Computed values

## ordered Ta0.2Nb0.8N (space group R-3m), at 4.5 GPa
r2SCAN meta-GGA results
density of states within about 0.2 eV of the Fermi energy: 0.448 states/eV per atom

## ScIrPdB2 (space group I-4m2)
HSE06 hybrid DFT results
density of states within about 0.2 eV of the Fermi energy: 0.236 states/eV per atom
G_Hill: 136.9 GPa
VRH-averaged elastic modulus E: 344.0 GPa
c11: 384.2 GPa
c12: 202.5 GPa
c13: 138.3 GPa

## Ar (argon) (space group Im-3m), at 2 GPa
HSE06+BSE results
Eb (lowest direct exciton): 1.833 eV
energy of the lowest optically active exciton: 8.738 eV
RI at 589 nm (incl. excitons): 1.502
experimental value: Ar (solid, Fm-3m) at ambient pressure: exciton binding energy 2.1 eV (Frenkel exciton, gap minus lowest exciton energy), refractive index 1.291 (at 589 nm, 20 K)

## Sc3TaCo4 (space group P4/mmm), (001) plane strained biaxially by +2%, remaining dimensions unchanged
GGA-PBEsol results
calculated bandgap: 0.00 eV

## W4SiC (space group P4/mcc)
PET-MAD-S 1.6 (machine-learned potential) results
average volume per atom: 13.2 Å³/atom

## FeCoRuGe (space group P3m1), 33% unlike-species pairs, P3m1 ordering
HISS results
magnetic moment: 1.26 Bohr magnetons per atom
experimental value: FeCoRuGe (F-43m): saturation moment per atom 1.25 μB (5 K, isothermal magnetisation)

## Sr2SnBr8 (space group C2/m)
PET-MAD-S 1.6+D3(BJ) (machine-learned potential) results
average volume per atom: 32.9 Å³/atom

## TiSn2SSe5 (space group P3m1)
SCAN results
hole eff. mass (directional harmonic avg.): 0.917 m_e

## B7N3Sb2As2 (space group P1)
GGA-PBEsol results
average volume per atom: 10.9 Å³/atom

## Li2HfF6 (lithium hexafluorohafnate) (space group P-31m)
WC results
c33: 117.1 GPa
c44: 49.93 GPa
Poisson's ratio (Voigt–Reuss–Hill average): 0.235
polycrystalline P-wave velocity: 4.751 km s⁻¹
aggregate shear-wave velocity VS: 2.797 km s⁻¹
Debye temperature from elastic constants: 414.4 K

## Ni2PtAl3 (space group P3m1), -0.5% (10-10) biaxial strain
PBEsol+DMFT results
maximum dynamically screened moment of a d shell in the paramagnetic state: 0.092 μ_B
highest instantaneous on-site magnetic moment of the d electrons: 0.980 μ_B
effective mass enhancement: 1.206

## MgInSnPb (space group P4mm)
GGA-PBEsol results
c33: 55.19 GPa
c44: 14.87 GPa
Poisson's ratio (Voigt–Reuss–Hill average): 0.384
polycrystalline P-wave velocity: 2.855 km s⁻¹
aggregate shear-wave velocity VS: 1.240 km s⁻¹
Debye temperature from elastic constants: 140.9 K

## Sn4SiCGe4 (space group P1)
GFN1-xTB (tight binding) results
average volume per atom: 23.2 Å³/atom

## TaIrP (space group Pnma)
GGA-PBEsol results
density of states within about 0.4 eV of the Fermi energy: 0.639 states/eV per atom

## WHf3S4Se4 (space group Cm), 33% unlike-species pairs, Cm ordering
PET-MAD-S 1.6 (machine-learned potential) results
heat of formation: -1.36 eV atom⁻¹

## PtI2Br (space group C2/c), +1% (001) biaxial strain
MACE-MPA-0 (machine-learned potential) results
strain-induced change in total energy: 0.219 meV per atom
avg. in-plane stress (+ = tension): 0.099 GPa

## PbSnS3 (space group Cmcm)
AM05 results
remark: doubtful: it includes the strain energy of another functional's geometry
heat of formation: -0.38 eV atom⁻¹

## NaCaLuF6 (space group P3)
GGA-PBEsol results
unit-cell edge length a: 5.936 Å
unit cell dimension c: 3.488 Å
density: 5.491 g/cm^3
average nearest-neighbor distance ⟨dNN⟩: 2.278 Å

## LiSe2 (space group Pa-3)
DFT-LDA results
density of states within about 0.4 eV of the Fermi energy: 0.767 states/eV per atom

## C4H12F4O2Se2Pb2 (space group P-1), at 4.5 GPa
r2SCAN+rVV10 results
hole eff. mass (directional harmonic avg.): 3.954 m_e

## CO2 (space group P42/mnm), at 1 GPa
HSE06 hybrid DFT results
calculated bandgap: 8.46 eV

## Mn2B3 (space group P63/mmc)
PET-OMat-S (machine-learned potential) results
average volume per atom: 8.0 Å³/atom

## In3Ga2As2Sb3 (space group C2)
HSE06 hybrid DFT results
calculated lowest direct bandgap: 0.440 eV

## LaAg2Sn2 (space group I4/mmm)
SCAN+rVV10 results
density of states within about 0.2 eV of the Fermi energy: 0.251 states/eV per atom

## Ruddlesden–Popper bilayer strontium ruthenate (space group I4/mmm), [110], [001] shear strain component = +5.4%
r2SCAN meta-GGA results
average nearest-neighbor distance ⟨dNN⟩: 2.116 Å
shortest O–X distance (X in the first shell): 1.968 Å
maximum distance from O to its first-shell neighbors: 1.992 Å

## HfPdAgAl (space group F-43m)
HISS results
c44: 62.74 GPa
Poisson's ratio (Voigt–Reuss–Hill average): 0.393

## NbWTa2Te8 (space group Pmm2)
OFR2 results
remark: doubtful: it includes the strain energy of another functional's geometry
heat of formation: -0.33 eV atom⁻¹

## Ag4Zn2SiGeSe4Te4 (space group C2)
r2SCAN meta-GGA results
electron effective mass m*: 0.12 m_e

## Mo4GaPbC2 (space group P-6m2)
PET-MAD-S 1.6 (machine-learned potential) results
min. optical phonon freq. at Γ (imag. as negative): 60.05 cm^-1

## Li6TaBiO8 (space group Fmm2), -3% uniaxial strain along [010]
evGW0@r2SCAN results
calculated lowest direct bandgap: 4.941 eV

## MoPt4 (space group I4/mmm)
PET-MAD-S 1.6 (machine-learned potential) results
min. optical phonon freq. at Γ (imag. as negative): 54.05 cm^-1

## Ni4PtAl3 (space group P4/mmm)
BLYP results
density of states within about 0.2 eV of the Fermi energy: 0.424 states/eV per atom